DFT results

Crystal & Space group & Case & Functional & Remark & Average volume per atom [A^3/atom] & experiment \\
\hline
defect chalcopyrite ZnIn$_{2}$Se$_{4}$ & - & - & PET-OMAD-S (machine-learned potential) & - & 26.5 & volume 26.60 Å³/atom (diffraction) \\
TaCuRhCo & #47 & at 7.5 GPa & PET-OMat-S (machine-learned potential) & - & 13.0 & - \\
K$_{3}$TeF & #221 & +1.2% biaxial strain in the (001) plane & PBE+D3 & doubtful & 29.5 & - \\
MnSe & #119 & +1% biaxial strain in the (110) plane & DFT (PBE) & - & 24.6 & unstrained MnSe (P63mc): volume 24.70 Å³/atom (diffraction) \\
HFeSe$_{2}$ & #58 & +2.4% biaxial strain in the (001) plane & PET-OMat-S (machine-learned potential) & - & 14.6 & - \\
wurtzite SnC & #186 & - & MACE-MPA-0 (machine-learned potential) & - & 16.3 & - \\
Mo2S3Te & P-3m1 & P3m1 order with 5% unlike pairs & rev-vdW-DF2 & - & 19.6 & - \\
Y$_{3}$AlO$_{6}$ & #148 & - & r2SCAN meta-GGA & - & 13.0 & - \\
TaMo$_{3}$ & #221 & - & MACE-MPA-0 (machine-learned potential) & - & 17.0 & - \\
PbSnSTe & #59 & - & r2SCAN meta-GGA & - & 29.5 & - \\
SnHf2SiO8 & Immm & - & SevenNet-l3i5 (machine-learned potential) & - & 11.5 & - \\
InGaAsSb & #160 & -4.5% biaxial strain in the (0001) plane & PBE+D3(BJ) & - & 27.5 & - \\